Simulation summary

## Ag4TeO5 in P-1, +2% biaxial strain in the (010) plane
DFT (PBEsol) results
volume: 14.1 Å³/atom

## rhombohedral TiVO3 in R-3, (11-20) biaxial strain, ε = -1%
PET-OMat-S (machine-learned potential) results
volume: 10.9 Å³/atom

## LiNbO3-type MnTiO3, (0001) biaxial strain, ε = -0.75%
rigid-ion Morse (force field) results
volume: 10.7 Å³/atom
measured: unstrained MnTiO3 (R-3): volume 10.89 Å³/atom (diffraction)

## Sr2ZrNbO6 in P4/mmm, at 1.5 GPa
SevenNet-l3i5 (machine-learned potential) results
volume: 14.1 Å³/atom

## trigonal Lu2Ge2O5 in P-3m1
r2SCAN meta-GGA results
volume: 14.4 Å³/atom

## InB2N2P in P3m1
rev-vdW-DF2 results
volume: 10.3 Å³/atom

## Sc3FeC4 in Immm
MACE-MPA-0 (machine-learned potential) results
volume: 11.1 Å³/atom
measured: volume 11.16 Å³/atom (293 K, diffraction)

## monoclinic InGaTeSe in P2/m, under an applied pressure of 2 GPa
DFT (PBE) results
volume: 25.3 Å³/atom

## SnSiO4 in C2, +2.4% biaxial strain in the (010) plane
PBE+D3(BJ) results
volume: 16.8 Å³/atom

## PbGeCSi in R3m
SevenNet-l3i5 (machine-learned potential) results
volume: 18.6 Å³/atom

## rhombohedral AgBiSe2 in R-3m
r2SCAN meta-GGA results
volume: 24.8 Å³/atom
measured: volume 24.77 Å³/atom (diffraction)

## rhombohedral TiBiMn2O6 in R3
DFT (PBEsol) results
volume: 11.5 Å³/atom

## cubic Ba2TiPbO6 in Fm-3m
PET-OMat-S (machine-learned potential) results
volume: 14.7 Å³/atom

## tetragonal Pb2NbSnO6 in P4/mmm
MACE-MPA-0 (machine-learned potential) results
volume: 14.0 Å³/atom

## tetragonal NbAs in I4_1md
r2SCAN meta-GGA results
volume: 17.6 Å³/atom
measured: volume 17.39 Å³/atom (diffraction)

## W3ReS2Se6 in Pm
PBE+D3(BJ) results
volume: 19.0 Å³/atom